Simulation summary

rhombohedral Al1 O3 Sc1 (space group R3c) by SevenNet-l3i5 (machine-learned potential) -> stiffness matrix element C44 95.63 GPa, Voigt-Reuss-Hill Poisson ratio ν_VRH 0.279, longitudinal wave speed cL in a polycrystal 8.885 km s⁻¹, polycrystalline shear wave velocity 4.920 km s⁻¹, Debye temperature from elastic constants 756.2 K; vs expt.: Al1 O3 Sc1 (perovskite, Pnma): longitudinal speed of sound = 10.08 km/s (isotropic aggregate value), transverse speed of sound = 5.72 km/s (isotropic aggregate)
hexagonal Ag1 Co1 (space group P6_3/mmc) by PET-OMat-S (machine-learned potential) -> stiffness matrix element C44 34.77 GPa, Voigt-Reuss-Hill Poisson ratio ν_VRH 0.344, longitudinal wave speed cL in a polycrystal 4.409 km s⁻¹, polycrystalline shear wave velocity 2.151 km s⁻¹, Debye temperature from elastic constants 294.9 K
trigonal Al2 Ga4 N5 P1 (space group P3m1) by PET-MAD-S 1.6 (machine-learned potential) -> stiffness matrix element C44 78.58 GPa, Voigt-Reuss-Hill Poisson ratio ν_VRH 0.277, estimated Vickers hardness (empirical correlation) 13.09 GPa
trigonal Al2 C4 Ta3 Ti3 (space group P3m1) by PET-OMAD-S (machine-learned potential) -> stiffness matrix element C44 129.7 GPa, Voigt-Reuss-Hill Poisson ratio ν_VRH 0.220
ilmenite-type ZnSnO3 by MACE-MPA-0 (machine-learned potential) -> stiffness matrix element C44 22.67 GPa
hexagonal Cu1 Ti1 (space group P-6m2) by EAM (force field) (remark: doubtful: it relaxed to a cell whose proportions differ from the given one's by over 8%) -> stiffness matrix element C44 37.03 GPa
trigonal Al2 As1 Ga1 Sr1 (space group P3m1) by SevenNet-l3i5 (machine-learned potential) -> stiffness matrix element C44 15.65 GPa, Voigt-Reuss-Hill Poisson ratio ν_VRH 0.366, longitudinal wave speed cL in a polycrystal 4.177 km s⁻¹, polycrystalline shear wave velocity 1.921 km s⁻¹, Debye temperature from elastic constants 223.2 K
rhombohedral O3 Y2 (space group R-3c) by PBE -> stiffness matrix element C44 64.01 GPa, Voigt-Reuss-Hill Poisson ratio ν_VRH 0.301, longitudinal wave speed cL in a polycrystal 6.614 km s⁻¹, polycrystalline shear wave velocity 3.526 km s⁻¹, Debye temperature from elastic constants 478.0 K; vs expt.: O3 Y2 (Ia-3): Poisson's ratio = 0.3 (polycrystal, 99.99% dense, ultrasonic pulse-echo), longitudinal speed of sound = 6.876 km/s (polycrystal, 99.99% dense, ultrasonic pulse-echo); O3 Y2 (cubic, Ia-3): transverse speed of sound = 3.609 km/s (polycrystal, 298 K, resonance), Debye temperature = 465 K (single crystal)
rhombohedral Al1 O3 Y1 (space group R-3) by MACE-MPA-0 (machine-learned potential) -> stiffness matrix element C44 73.53 GPa, Voigt-Reuss-Hill Poisson ratio ν_VRH 0.320, longitudinal wave speed cL in a polycrystal 7.466 km s⁻¹, polycrystalline shear wave velocity 3.842 km s⁻¹, Debye temperature from elastic constants 566.6 K; vs expt.: Al1 O3 Y1 (Pnma): longitudinal speed of sound = 8.127 km/s (isotropic value from measured K); Al1 O3 Y1 (perovskite structure, Pnma): transverse speed of sound = 4.57 km/s (polycrystal)
trigonal Ge1 Pb2 Si1 Sn2 (space group P3m1) by PET-OMat-S (machine-learned potential) -> stiffness matrix element C44 16.87 GPa, largest normal-mode wavenumber at the simulation cell's Brillouin-zone center 281.7 cm^-1, energy relative to the composition-weighted average of Si3GeSn2 and Pb3GeSn2 in their P3m1 forms 66.27 meV/atom
trigonal C3 Hf2 Ti1 (space group P-3m1) by PET-MAD-S 1.6 (machine-learned potential) -> stiffness matrix element C44 186.0 GPa, Voigt-Reuss-Hill Poisson ratio ν_VRH 0.184, longitudinal wave speed cL in a polycrystal 6.645 km s⁻¹, polycrystalline shear wave velocity 4.135 km s⁻¹, Debye temperature from elastic constants 596.7 K
rhombohedral Mg4 N8 Si1 Sn3 (space group R3m) by PET-OMAD-S (machine-learned potential) -> stiffness matrix element C44 51.05 GPa, largest normal-mode wavenumber at the simulation cell's Brillouin-zone center 851.8 cm^-1, energy relative to the composition-weighted average of MgSnN2 and MgSiN2 in their R3m forms 13.92 meV/atom, Voigt-Reuss-Hill Poisson ratio ν_VRH 0.289, longitudinal wave speed cL in a polycrystal 6.742 km s⁻¹, polycrystalline shear wave velocity 3.672 km s⁻¹